Calculated properties

| Compound | Case | Theory | Calculated band-gap energy [eV] | experimental value |
|---|---|---|---|---|
| orthorhombic magnesium silicon nitride | uniaxial strain ∥ [001]: +1.6% | HSE06 | 5.52 | unstrained MgSiN2 (wurtzite-type superstructure, orthorhombic, Pna21): band gap = 5.6 eV (powder, X-ray absorption and emission spectroscopy) |